At the DFT-PBEsol level, EuZrPd4As2 [R-3m] (P = 2 GPa) (remark: doubtful) shows a N(E) within ~0.2 eV of E_F of 0.615 states/eV per atom and a spin polarization around the Fermi energy of 64.44 %.
According to PET-MAD-S 1.6 (machine-learned potential), ZnSnPAs [I212121] has a ΔH_f of -0.27 eV/atom.
At the PET-MAD-S 1.6 (machine-learned potential) level, NbWSSe3 [P3m1] (remark: doubtful: it includes the strain energy of another functional's geometry) shows a ΔH_f of -0.84 eV/atom.
As measured, unstrained Mo2CoS4 (C2/m) has a volume of 15.82 Å³/atom (diffraction). At the MACE-MPA-0 (machine-learned potential) level, Mo2CoS4 [C2/m] (biaxially strained by +1% in the (001) plane) shows a mean atomic volume of 15.5 A^3/atom.
At the PBE+U level, RbScV2O7 [P2/c] shows a mean atomic volume of 13.9 A^3/atom.
According to revPBE, WReO6 [P4/mmm] has a N(E) within ~0.2 eV of E_F of 0.171 states/eV per atom, an arithmetic mean of the Voigt and Reuss shear moduli of 125.4 GPa, a modulus of elasticity (Hill average) of 320.3 GPa, a Poisson's ratio from the Hill-averaged bulk and shear moduli of 0.277, a polycrystalline longitudinal sound velocity of 7.627 km s⁻¹ and a transverse sound velocity v_t of the polycrystalline aggregate of 4.238 km s⁻¹.
According to PET-MAD-S 1.6 (machine-learned potential), Zr2MoN3 [P-3m1] has a compression modulus of 237 GPa.
At the MACE-MPA-0 (machine-learned potential) level, ordered Mg0.625Zn0.375Se [R3m] (remark: without LO-TO splitting) shows a maximum zone-center phonon frequency (no LO-TO splitting) of 328 1/cm.
At the DFT (LDA) level, VPtSSe3 [Pm] shows a largest single-site spin moment (m_max) of 0.864 μB.
At the DFT-PBE level, Hf9WFe3P [P63/mmc] shows a mean atomic volume of 18.5 A^3/atom.
According to DFT-r2SCAN, palladium disulfide [P-3m1] (P = 3 GPa) (remark: doubtful) has an avg. Fermi velocity v_F of 4.788 10⁵ m/s.
According to TPSS, Ba3Pb3Ta4S16 [C2/m] (remark: doubtful: it includes the strain energy of another functional's geometry) has a ΔH_f of -1.08 eV/atom.
According to LAK, a sheet of BiSb3Te6 has a CBM depth below vacuum of 3.99 eV.
According to PET-MAD-S 1.6 (machine-learned potential), LiAgGeS3 [P21] has a mean atomic volume of 21.4 A^3/atom.
According to PET-OMat-S (machine-learned potential), SrVP2 [I4/mmm] (remark: without LO-TO splitting) has a maximum zone-center phonon frequency (no LO-TO splitting) of 390 1/cm.
At the DFT-PBE level, ordered In0.5Al0.5Sb [P3m1] shows a softest optical mode frequency at q = 0 (negative if unstable) of 37.48 1/cm.
According to DFT-PBEsol, CrMnP2 [Pnnm] has a mean atomic volume of 11.8 A^3/atom.
At the DFT-PBEsol level, NbNiCo2 [P4/mmm] shows a c-axis Drude plasma frequency of 3.585 eV, a (ρλ)_avg over directions of 13.98 10⁻¹⁶ Ω m², an ab-plane ρ × λ of 12.88 10⁻¹⁶ Ω m² and a bulk resistivity × MFP, c direction of 16.86 10⁻¹⁶ Ω m².
At the rSCAN level, CrB-type zirconium monosilicide shows a N(E) within ~0.2 eV of E_F of 0.270 states/eV per atom and an avg. Fermi velocity v_F of 5.119 10⁵ m/s.
According to DFT-r2SCAN, ordered Sn0.75Si0.25O2 [C2] has an electron effective mass m* of 0.30 mₑ.
Experiment gives unstrained TiO2 (rutile, P42/mnm) a highest zone-centre phonon of 826 cm⁻¹ (Raman). At the rigid-ion Morse (force field) level, rutile (titania) (applied [110]–[001] shear of +5.4%) (remark: without LO-TO splitting) shows a maximum zone-center phonon frequency (no LO-TO splitting) of 888 1/cm.
According to rSCAN, ordered Ga0.5Al0.5 [Pm-3m] (remark: doubtful: it includes the strain energy of another functional's geometry) has an E − E(Cm) of 76.66 meV/atom.
At the DFT-PBE level, PdNiSi2 [Pmn21] shows a longest Si–neighbour distance in the first coordination sphere of 2.718 Å.
According to PET-OMAD-S (machine-learned potential), Cd5SSe4 [I-4m2] has a ΔH_f of -0.58 eV/atom.